We ran PBE0@PBE on a sheet of GeS (R3m) (1 layer) (remark: doubtful) and found that its conduction band minimum below the vacuum level is 3.45 eV. In experiments on GeS (Pnma), the electron affinity is 4.11 eV (photoemission ionisation energy minus band gap).

When InGaAlN3 (P21) is calculated with PET-OMAD-S+D3(BJ) (machine-learned potential), the Voigt–Reuss–Hill shear modulus is 86.24 GPa, the Hill Young's modulus EH is 222.2 GPa, the ν (Hill average) is 0.288, the empirically estimated Vickers hardness is 13.02 GPa, the polycrystalline P-wave velocity is 7.052 km/s and the transverse elastic wave velocity in the polycrystal is 3.845 km/s.